{"compound": "Be4TeO7", "space_group": "#216", "method": "r2SCAN", "volume [Å³ per atom]": 9.1, "experiment": "volume = 9.06 Å³/atom (diffraction)"}
{"compound": "WYN3", "space_group": "#15", "method": "HSE06", "computed band gap [eV]": 3.35}